- FeNbO₄ [F4̄3m]: PBE volume 26.2 Å³/atom; vs lab value: FeNbO4 (P2/c): volume = 10.82 Å³/atom (diffraction)